vdW-DF3-opt2 run on orthorhombic germanium disulfide (space group Fdd2, no. 43) finished: ΔEf = -0.3 eV per atom; vs experimental value: GeS2 (P21/c): formation enthalpy -125 kJ/mol (at 298 K, by fluorine bomb calorimetry)
revPBE run on Cs2AgVS4 (space group Fddd) finished: ΔEf = -1.0 eV per atom
r2SCANh run on sulvanite copper niobium selenide finished: ΔEf = -0.7 eV per atom
DFT-LDA run on cubic europium titanate finished: ΔEf = -3.5 eV per atom
r2SCAN+D3 run on tetragonal silver gallium sulfide finished: ΔEf = -0.6 eV per atom; vs experimental value: formation enthalpy -302.8 kJ/mol, or -0.7846 eV/atom (298 K, EMF)
BLYP run on L21 Pd2MnSn finished: ΔEf = -0.3 eV per atom
r2SCAN meta-GGA run on MgFe2O4 (space group Imma) finished: ΔEf = -2.1 eV per atom; vs experimental value: MgFe2O4 (magnesioferrite, Fd-3m): formation enthalpy -1427 kJ/mol (298.15 K)
revPBE+D3 run on AlH3 (space group R-3c) finished: ΔEf = 0.0 eV per atom; vs experimental value: formation enthalpy -11 kJ/mol (298 K, polymeric solid)
RPBE run on RbSc(SeO3)2 (space group P6_3mc, no. 186) finished: ΔEf = -1.6 eV per atom
HSE06 hybrid DFT run on spinel MnCr2S4 (space group Fd-3m) finished: ΔEf = -1.1 eV per atom
r2SCAN+U+rVV10, corrected for spin-orbit coupling run on molybdenum diiodide (MoI2) (space group Cmce, no. 64) finished: ΔEf = -0.1 eV per atom; vs experimental value: formation enthalpy -105 kJ/mol
PET-MAD (a learned potential that was trained on r2SCAN), at its own relaxed structure and not DFT's run on monoclinic thorium dicarbide finished: ΔEf = -0.4 eV per atom; vs experimental value: formation enthalpy -117.2 kJ/mol (monoclinic, 298 K)
PBE+D3 run on praseodymium lutetium selenide PrLuSe3 (space group Cmcm, no. 63) finished: ΔEf = -1.9 eV per atom
r2SCAN meta-GGA run on rock-salt vanadium monoxide finished: ΔEf = -2.2 eV per atom; vs experimental value: formation enthalpy -420 kJ/mol (298 K)
DFT (PBE) run on Ag2In2GeSe6 (space group Cc, no. 9) finished: ΔEf = -0.4 eV per atom
r2SCAN+rVV10, corrected for spin-orbit coupling run on barium tin sulfide BaSnS2 (space group P2_1/c, no. 14) finished: ΔEf = -1.5 eV per atom
revPBE+D3 run on CrF2 (space group P21/c) (remark: D3 may have made this false) finished: ΔEf = -2.2 eV per atom; vs experimental value: formation enthalpy -778 kJ/mol, or -2.688 eV/atom (298 K)
PET-OMATPES (a learned potential that was trained on r2SCAN), at its own relaxed structure and not DFT's run on B11 TiAu (space group P4/nmm) finished: ΔEf = -0.5 eV per atom
revPBE+D3 run on Ba3ZnSb2O9 (space group P63/mmc) finished: ΔEf = -2.1 eV per atom
AM05 run on γ-titanium aluminide (space group P4/mmm, no. 123) finished: ΔEf = -0.4 eV per atom; vs experimental value: formation enthalpy -72.7 kJ/mol
revTPSS run on uranium nitride (UN) (space group Fm-3m, no. 225) finished: ΔEf = -1.3 eV per atom; vs experimental value: formation enthalpy -294.6 kJ/mol (298 K)
HSEsol run on inverse spinel magnesium indium sulfide (space group Imma, no. 74) finished: ΔEf = -1.0 eV per atom
DFT (PBE) run on Dy4GaSbS9 (space group Aea2, no. 41) finished: ΔEf = -1.6 eV per atom
SCAN run on tetragonal TiRh finished: ΔEf = -0.9 eV per atom; vs experimental value: TiRh (phase not stated): formation enthalpy -143 kJ/mol (calorimetry at 1400 K, high-temperature mixing calorimetry)
DFT-LDA run on barium vanadium oxide BaV6O11 (space group P6_3/mmc, no. 194) finished: ΔEf = -2.8 eV per atom
PBE+D3 run on rhenium tetraboride (ReB4) (space group P6_3/mmc, no. 194) finished: ΔEf = -0.2 eV per atom
vdW-DF3-opt2 run on KSbSe2 (space group P-1, no. 2) finished: ΔEf = -0.7 eV per atom
PBE0 run on gahnite (zinc aluminate) finished: ΔEf = -2.8 eV per atom; vs experimental value: formation enthalpy -493.6 kcal/mol (gahnite, 298 K)
MACE-MPA-0 (a learned potential that was trained on PBE), at its own relaxed structure and not DFT's run on sodium hexafluoroaluminate (Na3AlF6) (space group P2_1/c, no. 14) finished: ΔEf = -3.1 eV per atom; vs experimental value: formation enthalpy -3297 kJ/mol, or -3.417 eV/atom (cryolite, monoclinic, 298 K)
RPA run on GdAg2 intermetallic (space group I4/mmm, no. 139), on the r2SCAN structure finished: ΔEf = -0.3 eV per atom
BLYP run on Ba3V2O8 (space group R-3m) finished: ΔEf = -3.0 eV per atom
B3LYP run on green phase BaSm2CuO5 finished: ΔEf = -2.9 eV per atom